First-principles data

| compound | space group | method | energy of Mn²⁺'s emission [eV] |
|---|---|---|---|
| orthorhombic Ca3In2O6 | #26 | a hybrid's calculation of manganese's light (HSE06 ΔSCF on r²SCAN+U's structure, scaled to measurement) | 1.884 |